Calculated properties

Hf₂Pt₂Co₂ZnGa (P4̄m2, #115), +2.25% strain along the [110] axis, no transverse cell relaxation | DFT-PBEsol | N(E) within ~0.2 eV of EF: 0.612 states/eV per atom | spin polarization near the Fermi level: -14.07 % | highest spin magnetic moment among all atomic sites: 0.987 Bohr magnetons | applied uniaxial stress (σ > 0 for tension): 3.650 GPa
Ba₂Cu₂HfS₅ (C2/m, #12) | DFT-PBEsol | lowest zone-center optical phonon frequency (negative if imaginary): 52.66 cm^-1
ordered Sr₀.₇₅Ca₀.₂₅O (Cmmm, #65) | MACE-MPA-0 (machine-learned potential) | bulk modulus B0: 88 GPa
ordered In₀.₂₅Ga₀.₇₅As₀.₂₅Sb₀.₇₅ (Amm2, #38) | DFT (r2SCAN) | bulk modulus B0: 54 GPa
Ag₂PdO₂ (Immm, #71), under biaxial strain of +1% in the (010) plane | PET-MAD-S 1.6 (machine-learned potential) (remark: without LO-TO splitting) | highest-frequency Γ mode without LO–TO splitting: 497 cm^-1
zinc metasilicate ilmenite | DFT-PBEsol | cell volume per atom: 9.0 Å^3/atom [experimental value: ZnSiO3 (C2/c): volume = 11.05 Å³/atom (diffraction)]
Co₂Pd₂Cu₃ (Imm2, #44), +2% [100] uniaxial strain | DFT (r2SCAN) | N(E) within ~0.2 eV of EF: 0.640 states/eV per atom | spin polarization near the Fermi level: -54.97 % | highest spin magnetic moment among all atomic sites: 2.167 Bohr magnetons | total energy per atom referenced to zero strain: 1.283 meV/atom | applied uniaxial stress (σ > 0 for tension): 1.897 GPa
Hf4C3N (Cmmm) | MACE-MPA-0 (machine-learned potential) | bulk modulus B0: 294 GPa